Simulation summary

Calculations on K3SbO3 in P213 with HSE06 yield a calculated band gap Eg of 4.41 eV.

Calculations on La2Ni4PdSi3 in P-4m2 with r²SCAN yield a calculated band gap Eg of 0.00 eV.

With HSE06, we obtain for K2Np3O8(TeO3)2 in P-1, No. 2 a calculated band gap Eg of 3.34 eV.

Calculations on PuTiF7 in P21 with HSE06 yield a calculated band gap Eg of 2.24 eV.

Calculations on Fe2Pt5 in C2/c, No. 15 with r²SCAN yield a calculated band gap Eg of 0.00 eV.

With HSE06, we obtain for Bi4(BO3)4(O2) in P-1, No. 2 a calculated band gap Eg of 1.60 eV.

With HSE06, we obtain for ordered Rb0.5Na0.5BiO2 in C2, No. 5 a calculated band gap Eg of 3.09 eV.

Calculations on SrCaNBr in R3m, No. 160 with r²SCAN yield a calculated band gap Eg of 2.52 eV.

Calculations on tungstenite (tungsten disulphide) in P63/mmc, No. 194 with HSE06 yield a calculated band gap Eg of 1.57 eV. In experiments on WS2 (P63/mmc), the band gap is 1.4 eV (layered van der Waals crystal, 300 K, ionic liquid-gated ambipolar transistor transfer curves).

With HSE06, we obtain for ScSeI in Pmmn, No. 59 a calculated band gap Eg of 2.27 eV.

Calculations on La2IrCu in Amm2, No. 38 with r²SCAN yield a calculated band gap Eg of 0.00 eV.

With HSE06, we obtain for RbLuZnS3 in Cmcm, No. 63 a calculated band gap Eg of 3.69 eV.

With HSE06, we obtain for RbKHfS3 in C2/c a calculated band gap Eg of 3.16 eV.

Calculations on Rb4Pa3Si4O17 in C2/m, No. 12 with HSE06 yield a calculated band gap Eg of 0.45 eV.

With GW (G0W0 from r2SCAN), we obtain for ordered PbZr0.75Ti0.25O3 in I4mm, No. 107 a calculated band gap Eg of 3.78 eV.

Calculations on K2PbSnCl6 in R3, No. 146 with HSE06 yield a calculated band gap Eg of 3.78 eV.